Simulation summary

## Cs3PdH5 [P4/mbm], neutral He interstitial, 36-atom cell
optPBE-vdW results
theoretical widest gap near the Fermi level: 2.255 eV
theoretical gap between filled and empty levels: 2.255 eV

## Sn2Ge3Se4Te [Cm], neutral missing Sn atom (next to 5 Se and 1 Te), supercell of 30 atoms
DFT-r2SCAN results
theoretical widest gap near the Fermi level: 0.310 eV
theoretical gap between filled and empty levels: 0.000 eV

## chalcopyrite zinc silicon diphosphide [I-42d], Sn dopant on a Si site, Sn doping level: 10%
DFT-HSE06 results
theoretical widest gap near the Fermi level: 2.026 eV
theoretical gap between filled and empty levels: 2.026 eV
observed: undoped ZnSiP2 (chalcopyrite, I-42d): band gap 2.1 eV

## HgZn5S3Te3 [P3m1], neutral interstitial Te, supercell of 36 atoms
DFT-HSE06 results
theoretical widest gap near the Fermi level: 1.151 eV
theoretical gap between filled and empty levels: 1.151 eV

## Ti2BrI5 [Amm2], Se substituting for I (site 2 of 3), 1 in 20
r2SCAN+D3(BJ) results
remark: doubtful: the cells may differ in a second way, such as a distortion that only some of them made, so their differences needn't come from the stated change
theoretical widest gap near the Fermi level: 0.486 eV
theoretical gap between filled and empty levels: 0.486 eV

## Rb2CuF5 [P4/mmm], neutral F vacancy (5-fold site), 32-atom cell
HISS results
remark: doubtful
theoretical widest gap near the Fermi level: 2.720 eV

## Cd5ZnSe5Te [P3], neutral Te-on-Cd antisite (site 2 of 3), supercell of 36 atoms
DD-r2SCANH results
theoretical widest gap near the Fermi level: 1.744 eV
theoretical gap between filled and empty levels: 1.744 eV

## germanium oxide (GeO2) [Pna2_1], neutral interstitial O, supercell of 24 atoms
DFT-HSE06 results
theoretical widest gap near the Fermi level: 4.647 eV
theoretical gap between filled and empty levels: 4.647 eV
observed: undoped GeO2 (rutile, P42/mnm): band gap 4.68 eV (10 K, optical absorption)

## Cu4In3GaO8 [P2/m], neutral interstitial In, supercell of 32 atoms
DFT-HSE06 results
theoretical widest gap near the Fermi level: 0.497 eV
theoretical gap between filled and empty levels: 0.000 eV

## BaGa4O7 [Pmn21], Ge substituting for Ga (site 1 of 2), 12.5% Ge
BEEF-vdW results
theoretical widest gap near the Fermi level: 2.325 eV
theoretical gap between filled and empty levels: 0.000 eV

## Na2In2GeSe6 [Cc]
Hartree-Fock results
theoretical widest gap near the Fermi level: 8.442 eV
theoretical gap between filled and empty levels: 8.442 eV
observed: band gap 2.47 eV (monoclinic)

## In2STe2 [Fdd2]
DFT-HSE06 results
theoretical widest gap near the Fermi level: 1.857 eV
theoretical gap between filled and empty levels: 1.857 eV

## MgCd3Sn2O6 [Pm], Ge substituting for Sn (site 2 of 2), 1 in 8
DFT (LDA) results
theoretical widest gap near the Fermi level: 0.515 eV
theoretical gap between filled and empty levels: 0.515 eV

## delafossite LaCuO2 [R-3m], Gd dopant on a La site, sublattice concentration 1/13
DD-r2SCANH results
remark: doubtful: the step to a band edge, which was taken from another method's bands, may not hold here
theoretical widest gap near the Fermi level: 4.753 eV
theoretical gap between filled and empty levels: 4.753 eV

## 2H-CuAlO2 [P63/mmc], Zr substituting for Cu, 1 in 8
LDA+SOC results
theoretical widest gap near the Fermi level: 0.364 eV
theoretical gap between filled and empty levels: 0.000 eV

## aluminium arsenide (AlAs), neutral Al-on-As antisite, supercell of 32 atoms
DFT-PBEsol results
remark: doubtful: the cell isn't fully relaxed
theoretical widest gap near the Fermi level: 0.489 eV
theoretical gap between filled and empty levels: 0.000 eV
observed: undoped AlAs (F-43m): band gap 2.23 eV

## Cd4Hg2Se3Te3 [P3m1], Sb substituting for Hg (next to 1 Se and 3 Te), 1 in 6
DFT-HSE06 results
theoretical widest gap near the Fermi level: 0.821 eV
theoretical gap between filled and empty levels: 0.000 eV

## HBiSe2O6, free-standing 2D crystal
HISS results
theoretical widest gap near the Fermi level: 5.820 eV
theoretical gap between filled and empty levels: 5.820 eV

## ordered Hg0.5Zn0.5S [P-4m2], Cl dopant on a S site, sublattice concentration 1/16
DFT (LDA) results
theoretical widest gap near the Fermi level: 0.409 eV
theoretical gap between filled and empty levels: 0.000 eV

## InGa2P3 [Pmn2_1], neutral Ga-on-P antisite (next to 1 Ga and 3 In), supercell of 24 atoms
DFT-r2SCAN results
theoretical widest gap near the Fermi level: 0.268 eV
theoretical gap between filled and empty levels: 0.000 eV

## Sr3Ga3N5 [P-1], S substituting for N (site 2 of 5), 1 in 20
DFT (LDA) results
theoretical widest gap near the Fermi level: 1.363 eV
theoretical gap between filled and empty levels: 0.000 eV

## WMoSe3Te [P-3m1]
HSE06+D3(BJ) results
theoretical widest gap near the Fermi level: 1.156 eV
theoretical gap between filled and empty levels: 1.156 eV

## anticotunnite lithia, Si dopant on a Li site (4-fold site), sublattice concentration 1/32
DFT-r2SCAN results
theoretical widest gap near the Fermi level: 1.722 eV
theoretical gap between filled and empty levels: 1.393 eV
observed: undoped Li2O (Fm-3m): band gap 8.0 eV (single crystal)

## Sc8S4AsSe7 [C2], closely spaced impurity pair
DFT-PBEsol results
theoretical widest gap near the Fermi level: 0.288 eV
theoretical gap between filled and empty levels: 0.288 eV